According to GGA-PBE, ordered Sn0.25Ge0.75Se [Pm, monoclinic] has a calculated VBM–CBM gap of 0.65 eV. According to SCAN, AuFe [R-3m] (remark: doubtful: it includes the strain energy of another functional's geometry) has an E_f of 0.12 eV per atom. At the GGA-PBEsol level, Fe7Co [Im-3m, cubic] (-1% (001) biaxial strain) shows a volume of 10.8 Å³/atom. At the PBE+U level, NbFeSb [F-43m, cubic] shows a ν_VRH of 0.296, a polycrystalline longitudinal sound velocity of 5.633 km s⁻¹, a polycrystalline shear wave velocity of 3.030 km s⁻¹ and a Debye temperature from elastic wave velocities of 388.4 K. Experiment gives it a Debye temperature of 375 K (polycrystal, calorimetric, C/T vs T² fit below 11 K). At the LDA level, SnTe [P63/mmc, hexagonal] (initial structure: NiAs type) shows a N(E) within ~0.2 eV of EF of 0.208 states/eV per atom, a mean carrier speed at the Fermi energy of 7.089 10⁵ m/s, an energy relative to the rock-salt phase of 61.18 meV/atom, a G_Hill of 21.24 GPa, an E_Hill of 55.13 GPa and a ν_VRH of 0.298. Experiment gives SnTe (Fm-3m) a shear modulus of 20.8 GPa (isotropic average of measured elastic constants), a Young's modulus of 51.2 GPa (ultrasonic pulse echo) and a Poisson's ratio of 0.3 (ultrasonic pulse echo). According to GGA-PBEsol, InGa3Sb4 [P-4m2] has a lowest zone-center optical phonon frequency (negative if imaginary) of 37.95 cm⁻¹. At the HSE06@PBE level, Rb5AgTe3 [P-62m, hexagonal] (at the lattice parameters of K5AgTe3) shows a calculated Eg (direct) of 2.015 eV. According to SevenNet-l3i5 (machine-learned potential), Mo6NiTe8 [R-3, rhombohedral] has an E_f of -0.14 eV per atom. At the GGA-PBEsol level, Mn6GaSn [P-6m2, hexagonal] (↑↓↑↓ spin stacking of (0001) planes) (remark: doubtful) shows a N(E) within ~0.2 eV of EF of 0.780 states/eV per atom, a spin polarization near EF of -9.02 %, a largest on-site spin moment of 1.923 μB and an energy relative to the FM-initialized state of -68.06 meV per Mn atom. According to MACE-MPA-0 (machine-learned potential), m-LaNbO4 (-1% (010) biaxial strain) has a strain energy of 2.027 meV/atom and a mean in-plane stress σ∥ (positive = tensile) of -2.280 GPa. According to GGA-PBE, Cs2AgBiIBr5 [I4mm] (at 2 GPa) has a harmonic mean of the directional hole effective masses of 0.332 m_e. According to GGA-PBEsol, PbCd3S2Se2 [Cm] (+2% biaxial strain in the (100) plane) has a longest Se–neighbour distance in the first coordination sphere of 2.885 Å and a lattice strain Δd/d0 of the (100) planes of -2.576 %. According to PBE+U, Ba6V5PtO18 [P1, triclinic] has a volume of 13.5 Å³/atom. According to LDA, Ir6PtNi [P-6m2, hexagonal] has a N(E) within ~0.2 eV of EF of 1.697 states/eV per atom. According to GGA-PBEsol, Te [Pm-3m] has a mass density of 6.770 g/cm3, an average nearest-neighbor distance ⟨dNN⟩ of 3.151 Å, a lattice parameter a of 3.151 Å and a closest interatomic contact involving tellurium of 3.151 Å. When Te (hexagonal-rhombohedral, metallic, P3121) is measured, the density is 6.24 g/cm³. At the GGA-PBE level, ordered GaP0.25As0.75 [Fmm2, orthorhombic] shows a relative energy E_rel (reference: Pmm2 ordering) of -0.793 meV/atom.